Calculated properties

crystal, symmetry, system, method, remark, result, lab value
orthorhombic B2NP, "Pmm2, orthorhombic", at 1 GPa, HSE06@PBE, -, theoretical energy band gap 1.92 eV, -
WMo2N3, P63/mmc, at 2.5 GPa, r2SCAN, -, cell parameter a 2.843 Å; unit-cell edge length c 17.12 Å; mass density 11.58 g/cm^3; average distance from each atom to its closest neighbor 2.167 Å; smallest first-neighbour distance of nitrogen 2.166 Å; longest N–neighbour distance in the first coordination sphere 2.190 Å, -
TaNbW5Mo, R3m, -, LAK, doubtful, N(E) within ~0.2 eV of E_F 0.356 states/eV per atom, -
monoclinic Sn2S3Se, "P2_1/m, monoclinic", -, PBE+D3(BJ), -, V/N 23.2 Å3/atom, -
K2TaSbO6, Fm-3m, -, PBE, doubtful, hole conductivity effective mass (directional harmonic mean) 1.385 m_0, -
tetragonal CdMg2PI2Cl, "P4/mmm, tetragonal", uniaxial [001] strain of -1%, PBE, -, mean ε_trans 0.198 %, -
Y2Sc5GaN8, C222, -, optB86b-vdW, -, E_f -1.77 eV/atom, -
Ni2CuSn, Amm2, -, PBE, -, cell parameter a 4.294 Å; unit cell dimension b 5.359 Å; unit-cell edge length c 9.350 Å; mass density 9.249 g/cm^3; average distance from each atom to its closest neighbor 2.577 Å; smallest first-neighbour distance of tin 2.637 Å, -
wurtzite AlN, P63mc, +1.2% shear strain between [0001] and [1-100], PBE, -, lowest optical phonon frequency at Γ (imaginary shown as negative) 237.2 1/cm; one-third of the trace of the high-frequency dielectric tensor 4.543, unstrained AlN (P63mc): electronic permittivity = 4.6
tetragonal CoBa2Si2O7, -, +3% [110]/[001] shear strain, PBEsol, -, net magnetization 0.25 μB/atom, -
orthorhombic NiCoIrSi6, "Imm2, orthorhombic", -, MS2, doubtful: it includes the strain energy of another functional's geometry, E_f -0.29 eV/atom, -
FePt2Pd, P4/mmm, -, LDA, not the ground state, net magnetization 1.07 μB/atom, -
alpha-dialuminum trisulfide, "P6_1, hexagonal", "under biaxial strain of +2% in the (0001) plane, other dimensions fixed", HSE06@PBE, -, theoretical energy band gap 4.16 eV, "unstrained Al2S3 (α, P61): band gap = 4.1 eV (300 K)"
hexagonal tantalum monophosphide (TaP), "P-6m2, hexagonal", under biaxial strain of +1.2% in the (0001) plane, r2SCAN, -, V/N 16.1 Å3/atom, -
monoclinic In2GeSiO7, "Cm, monoclinic", under biaxial strain of -2.25% in the (001) plane, PBEsol, -, CBM effective mass 0.30 m_0, -
hexagonal Pb3Si3N8, "P-6, hexagonal", -, PBE, doubtful: the gap is so narrow that the bands may be crossed or inverted, theoretical minimum direct band gap 0.141 eV, -
monoclinic SnSiO4, "C2, monoclinic", at 4 GPa, HSE06@PBE, -, theoretical energy band gap 4.66 eV, -
tetragonal Au2Hf, "I4/mmm, tetragonal", -, WC, -, N(E) within ~0.2 eV of E_F 0.475 states/eV per atom; Fermi-surface average of v_F 3.086 10⁵ m/s, -
monoclinic TiHfN2, "C2/m, monoclinic", under biaxial strain of +2.4% in the (001) plane, LDA, -, N(E) within ~0.2 eV of E_F 0.441 states/eV per atom, -
monoclinic W4S7Te, "Cm, monoclinic", "+1.6% strain along [100], no Poisson relaxation", HSE06@PBE, -, theoretical minimum direct band gap 2.000 eV, -
BaCdPF, P4/nmm, +1.5% biaxial strain in the (001) plane, PBE, -, strain energy 2.642 meV/atom; mean in-plane stress σ_∥ (positive = tensile) 1.313 GPa, -
orthorhombic MoTa, "Cmmm, orthorhombic", in the unit cell of WMo, MACE-MPA-0 (machine-learned potential), without LO-TO splitting, maximum zone-center phonon frequency (no LO-TO splitting) 258 1/cm, -
ScTlSe2, R-3m, -, RPBE, without LO-TO splitting, maximum zone-center phonon frequency (no LO-TO splitting) 243 1/cm, -
C15 Al2Ca, "Fd-3m, cubic", -, r2SCAN, -, ν (Hill average) 0.192; isotropic aggregate V_P 7.074 km s⁻¹; isotropic aggregate V_S 4.366 km s⁻¹; Debye temperature from elastic constants 517.9 K, -
HfReS2Se2, P3m1, +1.5% biaxial strain in the (0001) plane, rev-vdW-DF2, -, V/N 21.6 Å3/atom, -
tetragonal GaPSe4, "I-4, tetragonal", "under biaxial strain of -3.6% in the (001) plane, other dimensions fixed", GLLB-SC, doubtful, hole conductivity effective mass (directional harmonic mean) 0.662 m_0, -
anatase titanium(IV) oxide, -, +3% [110]/[001] shear strain, PBEsol, -, strain energy 1.477 meV/atom; shear stress component 1.391 GPa, -
Ba2SnTiO6, Pmm2, at 3 GPa, LDA, -, theoretical energy band gap 1.70 eV, -
cubic SnZnAgMg, "F-43m, cubic", -, LAK, -, N(E) within ~0.2 eV of E_F 0.425 states/eV per atom; Fermi-surface average of v_F 10.90 10⁵ m/s, -
trigonal Mn2CaSb2, "P-3m1, trigonal", -, r2SCAN, -, max. atomic spin moment m_s 4.228 μ_B, "ordered moment = 2.8 μB (trigonal CaAl2Si2-type, for Mn, neutron diffraction)"
monoclinic AgLiCO3, "Pm, monoclinic", -, PBE, -, V/N 12.6 Å3/atom, -
tetragonal VPbO4, "I4_1/amd, tetragonal", -, r2SCAN, -, N(E) within ~0.4 eV of E_F 0.301 states/eV per atom, -